DFT results

* B2 CoFe (Pm-3m), (110) surface, 8.0 Å film: DFT-PBE DOS near E_F (about ±0.2 eV) 0.655 states/eV per atom, near-E_F spin polarization -59.88 %, maximum atom-resolved spin moment 2.890 Bohr magnetons
* HfZrN (1 0 0) (No. 31), 6.6 Å slab: DFT (LDA) DOS near E_F (about ±0.2 eV) 0.881 states/eV per atom
* WMoO4 (0 1 0) (No. 65), 14.0 Å slab: DFT-PBEsol DOS near E_F (about ±0.2 eV) 0.345 states/eV per atom
* eta2-AlCu (C2/m), (100) surface, 13.9 Å film: DFT-r2SCAN DOS near E_F (about ±0.2 eV) 0.236 states/eV per atom
* CGeSi4 (0 1 0) (No. 44), 7.2 Å slab: DFT-PBE DOS near E_F (about ±0.2 eV) 0.234 states/eV per atom
* RuCoGeSi (No. 4): DFT-PBEsol DOS near E_F (about ±0.2 eV) 0.518 states/eV per atom, near-E_F spin polarization -24.39 %, maximum atom-resolved spin moment 0.688 Bohr magnetons
* TiGeSi (0 0 1) (No. 15), 4.4 Å slab: DFT-r2SCAN DOS near E_F (about ±0.2 eV) 0.595 states/eV per atom
* TaGa3 (1 0 0) (No. 139), 7.7 Å slab: DFT-PBE DOS near E_F (about ±0.2 eV) 0.492 states/eV per atom
* CaZn2Ge2 (1 0 0) (No. 129), 8.5 Å slab: DFT-PBEsol DOS near E_F (about ±0.2 eV) 0.312 states/eV per atom
* Cs (Fm-3m), (110) surface, 13.4 Å film: PBE+D3(BJ) DOS near E_F (about ±0.2 eV) 1.186 states/eV per atom
* Hf4PtCd (1 0 0) (No. 12), 11.3 Å slab: DFT-PBEsol DOS near E_F (about ±0.2 eV) 1.261 states/eV per atom
* orthorhombic cobalt ditelluride (0 1 0), 15.7 Å slab: DFT-PBE DOS near E_F (about ±0.2 eV) 0.558 states/eV per atom, near-E_F spin polarization 1.70 %
* PtPdSi2 (0 1 0) (No. 11), 3.6 Å slab: DFT-PBEsol DOS near E_F (about ±0.2 eV) 0.608 states/eV per atom
* Ta2WRu (1 1 0) (No. 123), 4.5 Å slab: DFT-PBEsol DOS near E_F (about ±0.2 eV) 1.057 states/eV per atom
* Ni3Sn2Bi2 (C2/m), (001) surface, 15.6 Å film: DFT-PBEsol DOS near E_F (about ±0.2 eV) 0.518 states/eV per atom
* anti-CdI2-type dititanium oxide (No. 164): DFT (LDA) DOS near E_F (about ±0.2 eV) 0.377 states/eV per atom
* TiMoN2 (No. 187): DFT-PBE DOS near E_F (about ±0.2 eV) 0.335 states/eV per atom, avg. Fermi velocity v_F 2.104 10⁵ m/s
* layered LiTiO2 (R-3m), (11-20) surface, 8.6 Å film: DFT-r2SCAN DOS near E_F (about ±0.2 eV) 0.210 states/eV per atom
* TiNbAlC (11-20) (No. 187), 6.2 Å slab: DFT-PBE DOS near E_F (about ±0.2 eV) 0.687 states/eV per atom
* tricopper silicide, film, in (100) orientation,, ≈7-Å-thick layer: DFT-PBEsol DOS near E_F (about ±0.2 eV) 0.261 states/eV per atom
* CoNiSi2 (No. 26): DFT-PBEsol DOS near E_F (about ±0.2 eV) 0.332 states/eV per atom
* CuAl3 (No. 166): DFT-PBE DOS near E_F (about ±0.2 eV) 0.361 states/eV per atom
* Mg2ZnPd (1 1 0) (No. 225), 9.1 Å slab: DFT-PBE DOS near E_F (about ±0.2 eV) 0.502 states/eV per atom
* CoCu (11-20) (No. 187), 4.9 Å slab: DFT-PBE DOS near E_F (about ±0.2 eV) 1.067 states/eV per atom, maximum atom-resolved spin moment 1.803 Bohr magnetons
* W (Im-3m), (111) surface, 14.6 Å film: DFT-PBE DOS near E_F (about ±0.2 eV) 0.426 states/eV per atom
* TiNb4AlC2 (No. 187): vdW-DF-cx DOS near E_F (about ±0.2 eV) 0.788 states/eV per atom
* NiAu (0 0 1) (No. 12), 8.6 Å slab: vdW-DF-C09 DOS near E_F (about ±0.2 eV) 1.313 states/eV per atom, near-E_F spin polarization -62.06 %, maximum atom-resolved spin moment 0.504 Bohr magnetons
* bcc molybdenum (1 1 0), 4.5 Å slab: r²SCAN+D3(BJ)-ATM+SOC DOS near E_F (about ±0.2 eV) 0.974 states/eV per atom
* B2 iron monoaluminide: DFT-PBE DOS near E_F (about ±0.2 eV) 1.056 states/eV per atom, avg. Fermi velocity v_F 3.210 10⁵ m/s, near-E_F spin polarization -76.43 %, maximum atom-resolved spin moment 0.775 Bohr magnetons; vs lab value: ordered moment = 0 μB (for Fe)
* rock salt zirconium nitride (No. 225): DFT-PBE DOS near E_F (about ±0.2 eV) 0.325 states/eV per atom, avg. Fermi velocity v_F 10.37 10⁵ m/s
* 4H-Cu (P63/mmc): LDA (VWN) DOS near E_F (about ±0.2 eV) 0.306 states/eV per atom, avg. Fermi velocity v_F 9.815 10⁵ m/s
* Sb, (0001) film, about 15 Å thick: LDA (VWN) (remark: doubtful) DOS near E_F (about ±0.2 eV) 0.125 states/eV per atom